Task: estimate the N12 result for AlLu2O6Sc in C2/m (uniaxial [010] strain of +3%).
Answer: theoretical energy band gap 3.93 eV

Task: estimate the HSE06+D3 result for Hf2S7SeZr2 in P3m1 (uniaxial [0001] strain of +1%).
Answer: theoretical minimum direct band gap 1.849 eV, hole conductivity effective mass (directional harmonic mean) 0.325 mₑ, strain energy per atom 0.060 meV atom⁻¹ and applied uniaxial stress (σ > 0 for tension) 0.213 GPa

Q: What does SCAN give for Al3Cd2GaSe8 in C2?
A: The electron effective mass is 0.20 mₑ.

Task: estimate the DFT-PBEsol result for AuO6SbSr2 in C2/m (remark: doubtful: two programs disagree under PBEsol).
Answer: electron effective mass 3.65 mₑ

Q: What does r2SCAN+rVV10 give for Si (silicon) in Ia-3 (uniaxial [001] strain of +3.6%)?
A: The strain energy per atom is 13.16 meV atom⁻¹ and the applied uniaxial stress (σ > 0 for tension) is 6.473 GPa.

Task: estimate the r2SCAN+rVV10 result for Mg6Pt5Rh in Cmmm (uniaxial [010] strain of -4.5%).
Answer: theoretical energy band gap 0.00 eV

Q: What does DFT (LDA) give for Cd2Hg3S2Te3 in Imm2 (P = 1.5 GPa)?
A: The D(E) averaged from about 0.2 eV below to about 0.2 eV above E_F is 0.375 states/eV per atom.

Q: What does GFN1-xTB (tight binding) give for Bi3Se4 in R-3m (remark: doubtful: it relaxed to a cell whose proportions differ from the given one's by over 8%)?
A: The atomic volume is 25.8 A^3/atom.
In the lab, Bi3Se4 (R-3m) shows a volume of 29.67 Å³/atom (diffraction).

Q: What does DFT-HSE06 give for As4BaCaZn4 in Cmmm?
A: The theoretical minimum direct band gap is 1.111 eV.

Q: What does HSE06+D3(BJ) give for C12H4I4Se2S4 in P-1 (remark: doubtful: the gap is so narrow that the bands may be inverted)?
A: The electron effective mass is 0.70 mₑ.

Task: estimate the DFT-HSE06 result for Hf2Pb in I4/mcm.
Answer: formation energy per atom -0.06 eV/atom

Task: estimate the DFT-HSE06 result for Ag2HfSe3 in C2/m.
Answer: formation energy per atom -0.82 eV/atom